Calculated properties

crystal	symmetry	case	functional	remark	result	experiment
rock-salt ScN	Fm-3m	-	WC	-	density of states within about 0.4 eV of the Fermi level 0.039 states/eV per atom	-
ordered LiTa0.5Nb0.5O3	R3	-	GW (G0W0@PBEsol)	-	calculated band gap 5.18 eV	-
Sc3ZrB2C4	Amm2	-	LAK	-	density of states within about 0.4 eV of the Fermi level 0.282 states/eV per atom	-
Ti3CN2	I4/mmm	-	LDA	-	density of states within about 0.4 eV of the Fermi level 0.331 states/eV per atom	-
MnP-type palladium monosilicide(001)	-	slab thickness = 12.2 Å	PBE	-	work function 4.48 eV	-
alpha-anhydrous cadmium sulfate(100)	Pmn21	slab thickness = 13.0 Å	PBEsol	-	electron affinity 4.68 eV	-
beta-Si3N4	P63/m	neutral Si vacancy, 42-atom cell	r2SCAN	-	calculated widest gap near the Fermi level 3.831 eV; calculated gap between filled and empty levels 0.000 eV	undoped Si3N4 (amorphous): band gap 5.0 eV (stoichiometric)
InGaS3	C2/m	(001) surface, 7.0 Å film	HSE06@PBE	doubtful: a label or description may not fit the structure that was computed	calculated smallest direct gap 2.565 eV	bulk InGaS3 (P61): band gap 2.73 eV (imaging spectroscopic ellipsometry)
C11b CuHf2	-	Sc substitutional on Hf (Sc_Hf), sublattice concentration 1/18	PBE	-	substitution energy 0.04 eV	-
ZrNF (zirconium nitride fluoride)	F-43m	(110) face, slab thickness = 9.1 Å	HSE06	-	ionization energy 5.54 eV	-
AuLa(010)	Cmcm	slab thickness = 5.7 Å	PBEsol	-	work function 2.63 eV	-
Janus SnSSe	P3m1	2D form, layer count 5	HSE06@PBE	doubtful	electron affinity 5.97 eV	-
A15 AuZr3	-	neutral Au-on-Zr antisite defect (Au_Zr), 32-site supercell	PBEsol	-	mean outward shift of the defect site's first shell of neighbours -0.014 Å; largest shift of a host atom 0.051 Å	-
CuMgSe2(100)	Pmn21	slab thickness = 4.0 Å	PBEsol	-	density of states within about 0.2 eV of the Fermi level 0.640 states/eV per atom	-
orthorhombic zinc germanium dinitride(100)	-	slab thickness = 5.5 Å	PBE	-	surface energy 1.39 J/m2	-
β-strontium disilicide	I41/amd	-	PBEsol	-	density of states within about 0.2 eV of the Fermi level 0.273 states/eV per atom	-
Ba2FeTaO6 (barium iron tantalate)	P4/mmm	-	PBE	-	density of states within about 0.4 eV of the Fermi level 0.245 states/eV per atom; spin polarisation near the Fermi level -37.72 %; largest spin moment on one atom 3.105 μB	-
K3CoF6 (tripotassium hexafluorocobaltate)	Fm-3m	-	PBEsol	doubtful	density of states within about 0.4 eV of the Fermi level 0.435 states/eV per atom; spin polarisation near the Fermi level -79.95 %	-
ordered GaAs0.6Sb0.4(010)	Cm	slab thickness = 4.2 Å	SCAN	-	ionization energy 5.21 eV	-
Ti2N2ClBr	Pmm2	-	PBE+D3(BJ)	-	energy of formation -1.56 eV/atom	-
FeCl2	R-3m	sheet, 2 layers	PBEsol	-	density of states within about 0.2 eV of the Fermi level 0.854 states/eV per atom; spin polarisation near the Fermi level -100 %; largest spin moment on one atom 3.403 μB	-
Ta2O5	Cmmm	(010) surface, 19.7 Å film	PET-OMat-S (machine-learned potential)	-	surface energy 0.63 J/m2	-
CuMg3Cl8	P2/m	-	PBE+D3(BJ)	-	largest spin moment on one atom 0.526 μB	-
ordered Sn0.5Si0.5O2(010)	Cmmm	slab thickness = 13.0 Å	PBEsol	doubtful: it includes the strain energy of another functional's geometry	surface energy 1.25 J/m2	-